Simulation summary

CdSiP2 chalcopyrite by r2SCAN+rVV10 → longitudinal velocity of sound 5.96 km s⁻¹, transverse elastic wave velocity 3.25 km s⁻¹, T_D 387 K; vs measured: Debye temperature = 282 K (chalcopyrite)
CsYTe3O8 (R-3, No. 148), based on the r2SCAN crystal structure by G0W0@r2SCAN → theoretical smallest direct band-gap energy E_g,dir 5.39 eV
beta-FeSe (P4/nmm, No. 129) by r²SCAN → a-axis lattice constant 3.936 Å, lattice constant c 5.760 Å; vs measured: a = 3.762, c = 5.502 Å (β, PbO structure, slight Fe excess)
Ba2TbNbO6 (I4/m) by PBE0 (remark: 4f levels left out) → theoretical smallest direct band-gap energy E_g,dir 5.41 eV
MgO (Fm-3m) by rev-vdW-DF2 → incompressibility 155 GPa; vs measured: bulk modulus = 163 GPa (periclase)
Sr-åkermanite (Sr2MgSi2O7) (P-421m) by GGA-PBEsol → V/N 13.8 A^3/atom; vs measured: volume = 13.81 Å³/atom (293 K, diffraction)
fcc Ir (Fm-3m, No. 225) by GGA-PBEsol → V/N 14.1 A^3/atom; vs measured: volume = 14.15 Å³/atom (diffraction)
ZrNiSn half-Heusler by r2SCANh → ΔE_f -0.80 eV/atom
rhombohedral BiFeO3 (R3c) by AM05, Reuss's bound, as under hydrostatic pressure → incompressibility 100 GPa; vs measured: bulk modulus = 100 GPa (powder, synchrotron XRD in a diamond anvil cell at room temperature)
skutterudite CeFe4P12 by r2SCAN0 → spin moment per Ce atom 0.95 μ_B
diamond-cubic Ge (Fd-3m) by vdW-DF2 → a-axis lattice constant 5.961 Å; vs measured: a = 5.66 Å (diamond)
tetragonal zircon BiVO4 (I41/amd) by BLYP → ΔE_f -2.07 eV/atom
NiCr2O4 (Fd-3m) by LDA → elastic stiffness c33 264 GPa, elastic stiffness c44 51.4 GPa, elastic stiffness c66 51.4 GPa; vs measured: C44 = 83.5 GPa (spinel)
Er (P63/mmc) by BEEF-vdW → elastic stiffness c33 92.6 GPa, elastic stiffness c44 29.0 GPa, elastic stiffness c66 29.7 GPa; vs measured: C33 = 84.45 GPa (hcp, 300 K), C44 = 28.1 GPa (hcp, single crystal, 298 K, adiabatic)
TlCl (Pm-3m, No. 221) by MS2 → ΔE_f -0.97 eV/atom; vs measured: formation enthalpy = -204.9 kJ/mol (298 K)
zincochromite (ZnCr2O4) by HSEsol → incompressibility 215 GPa; vs measured: bulk modulus = 183.1 GPa (spinel)